When BaEuCu$_2$Se$_2$F$_2$ in P4mm (-1% biaxial strain in the (001) plane) is calculated with DFT (PBEsol), the volume per atom is 18 Å³ per atom.
When TiTaGe$_2$Si$_2$ in F222 is calculated with DFT (PBEsol), the volume per atom is 15 Å³ per atom.
When PbSe$_2$ in Pbcn is calculated with DFT (PBEsol), the volume per atom is 30 Å³ per atom.
When MoOs$_3$ in Pmmn is calculated with HSE06 hybrid DFT, the volume per atom is 14 Å³ per atom.
We ran PET-OMAD-S (machine-learned potential) on Ga$_7$P$_2$AsSb$_4$ in R3m and found that its volume per atom is 25 Å³ per atom.
We ran r2SCAN meta-GGA on Ag$_2$HgSiSe$_4$ in Pmn2$_1$ and found that its volume per atom is 26 Å³ per atom.
When SmOF in R-3m is calculated with DFT (PBEsol), the volume per atom is 14 Å³ per atom.
When Pb4SnS3Se2 in I4/mmm (-2% uniaxial strain along [110]) is calculated with DFT (PBEsol), the volume per atom is 26 Å³ per atom.
When Pd$_2$CuSn in Pmmn is calculated with r2SCAN meta-GGA, the volume per atom is 15 Å³ per atom.
We ran DFT (PBEsol) on Mg$_2$Nb$_2$O$_7$ in C2/m and found that its volume per atom is 13 Å³ per atom.
We ran rev-vdW-DF2 on PdBi2F12 in P-1 and found that its volume per atom is 13 Å³ per atom.
In the lab, C6H6N2O5 (P21/c) at ambient pressure shows a volume of 10.14 Å³/atom (150 K, diffraction). When C6H6N2O5 in P21/c (at 1 GPa) is calculated with r2SCAN+rVV10, the volume per atom is 9 Å³ per atom.
When Hf$_6$CoGa$_2$ in P-62m (at 8 GPa) is calculated with CHGNet 0.3.0 (machine-learned potential), the volume per atom is 18 Å³ per atom.
When NpN in Fm-3m is calculated with r2SCAN meta-GGA (remark: doubtful), the volume per atom is 15 Å³ per atom.
We ran DFT (PBEsol) on Ga$_2$BNP$_2$ in Cm and found that its volume per atom is 14 Å³ per atom.
We ran DFT (PBEsol) on AlSr$_2$NbO$_6$ in P4/mmm and found that its volume per atom is 12 Å³ per atom.
When Ca$_4$Ni$_4$Cd in C2/m is calculated with HSE06 hybrid DFT, the volume per atom is 21 Å³ per atom.
We ran r2SCAN meta-GGA on Pb$_3$SeTe$_2$ in P-3m1 and found that its volume per atom is 33 Å³ per atom.
When Sc2RePt3Si4 in P-4m2 is calculated with MS0, the volume per atom is 16 Å³ per atom.
We ran r2SCAN meta-GGA on CsInTe in Cmcm and found that its volume per atom is 43 Å³ per atom.
We ran vdW-DF-cx on BaIr$_2$B$_2$ in I4/mmm and found that its volume per atom is 17 Å³ per atom.
We ran rVV10 on C$_3$H$_{20}$N$_4$S$_{10}$ in Fmm2 and found that its volume per atom is 14 Å³ per atom.
When In$_2$Al$_3$As$_3$Bi$_2$ in Imm2 is calculated with r2SCAN meta-GGA, the volume per atom is 28 Å³ per atom.
We ran r2SCAN meta-GGA on VSiC$_2$ in P3m1 (-1% uniaxial strain along [11-20]) and found that its volume per atom is 11 Å³ per atom.